First-principles data

Calculations on brannerite-type CdV2O6 (C2/m) with DFT-r2SCAN yield an electron effective mass of 2.58 electron masses.
Calculations on Ta₂SiTe₂ (R3m) with r2SCAN+rVV10, from the optical spectrum yield a plasma energy of the free electrons of 2.17 eV.
Calculations on half-Heusler ScPtSb with HSE06+D3 yield a theoretical least direct gap of 1.79 eV and a density of 9.90 g/cm³.
With DFT-r2SCAN, we obtain for thallium lanthanum selenide (TlLaSe₄) (P4/nbm) a density of 6.28 g/cm³ and a cohesive energy of 3.81 eV/atom.
In the lab, LaTaON2 (alloy, Imma) shows a band gap of 2.0 eV (optical measurement). Calculations on LaTaON₂ (Pmc2₁) with DFT-HSE06 yield a theoretical least direct gap of 2.46 eV.
With DFT-r2SCAN, we obtain for SrCu2 (P6/mmm) a phonon-limited resistivity at 300 K along the best direction in r2SCAN of 6.48 μΩ cm, a ratio of the highest to the lowest resistivity by direction in r2SCAN of 1.92, a phonon-limited resistivity at 77 K by Ziman's formula in r2SCAN of 1.45 μΩ cm, a rise of the phonon-limited resistivity with temperature at 300 K in r2SCAN of 0.35 % per K, a Drude lifetime of the electrons at 300 K in r2SCAN of 23.0 fs and a plasma energy in r2SCAN of 5.25 eV.
Calculations on CsThCuAu3 (P3m1) with DFT-r2SCAN yield a magnetic moment of 0.00 μB per atom.
Calculations on NaYGeSe4 (P21/m) with DFT-r2SCAN yield a density of 4.48 g/cm³ and a cohesive energy of 3.95 eV/atom.
Calculations on Li₂SrSiTe₄ (I4̄2m) with DFT-HSE06 yield a theoretical least direct gap of 1.26 eV.
With DFT-r2SCAN, we obtain for CaIn2 (P63/mmc) a volume of 27.0 Å³ per atom.
With DFT-r2SCAN, we obtain for tungsten aluminum boride (WAl₃B₈) (Fmmm) a density of 5.72 g/cm³ and a states at Fermi level of 0.229 per eV per atom.
Calculations on BiHgO2Br (P21/m) with r2SCAN+D4 yield a magnetic moment of 0.00 μB per atom.